DFT results

Formula, Space group, System, Theory, Calculated band-gap energy [eV], experimental value
C₂Lu₃, P-3m1, in the Sc₃C₂ lattice, WC, 0.00, -
MnH12TeO9, R3, at 3 GPa, r2SCAN+SOC, 3.11, -
C18H4Br4N4S4, P-1, at 2 GPa, HSE06+D3, 1.94, -
V4GaS8, F-43m, +1.5% biaxial strain in the (001) plane, LAK, 0.00, "unstrained V4GaS8 (cubic lacunar spinel, F-43m): band gap 0.26 eV (single crystal, 300 K, infrared reflectivity)"